Simulation summary

[GW (G₀W₀@PBE)] wurtzite AlN (space group P63mc), +3.6% shear strain between [0001] and [11-20]: calculated lowest direct band-gap energy E_dir = 5.810 eV; vs experiment: unstrained AlN (wurtzite, P63mc): band gap = 6.2 eV (300 K, direct)
[DFT-LDA] CsCdI2Br (space group Fmmm, orthorhombic): formation energy from the elements = -1.29 eV per atom
[GGA-PBEsol] Mg2SSe (space group P-4m2): average volume per atom = 24.3 Å3/atom
[rSCAN] molybdenum iron germanide Mo3Fe3Ge2 (space group Pmmm, orthorhombic): near-Fermi-level density of states (DOS, window half-width ≈ 0.2 eV) = 0.626 states/eV per atom, spin polarization around the Fermi energy = 1.40 %, largest on-site spin moment = 2.786 Bohr magnetons
[MACE-MPA-0 (machine-learned potential)] niobium zirconium titanium oxide NbZr2TiO8 (space group C2/m, monoclinic): G_VRH = 81.91 GPa, Young's modulus (Voigt–Reuss–Hill average) = 215.0 GPa
[PBEsol+U] Ca2ZrTiO6 (space group P4/mmm) (remark: doubtful): m_h* (harmonic average over directions) = 1.443 m_e
[GGA-PBE] Cd2Sn2S3Te (space group Pmmm, orthorhombic), at 1 GPa: near-Fermi-level density of states (DOS, window half-width ≈ 0.2 eV) = 0.200 states/eV per atom
[MACE-MPA-0 (machine-learned potential)] Cu4SSeTe2 (space group P3m1, trigonal): average volume per atom = 22.5 Å3/atom
[TPSS] rock-salt CaO (space group Fm-3m, cubic), at 3 GPa (remark: without LO-TO splitting): maximum zone-center phonon frequency (no LO-TO splitting) = 296 1/cm; vs experiment: CaO (Fm-3m) at ambient pressure: highest zone-centre phonon = 311 cm⁻¹
[PBE+D3(BJ)] W3MoS4Se4 (space group Cm, monoclinic), +3% shear strain between [001] and [010]: avg. NN distance r_NN = 2.440 Å, minimum first-shell distance around Se = 2.514 Å, maximum first-shell bond length around selenium = 2.543 Å
[PET-OMAD-S+D3(BJ) (machine-learned potential)] zirconium platinum sulfide ZrPtS4 (space group P2/m, monoclinic): formation energy from the elements = -1.01 eV per atom
[GGA-PBE] Sn3Se5S, free-standing 2D crystal, +1% biaxial strain in its plane (remark: doubtful): electron affinity (EA) = 5.33 eV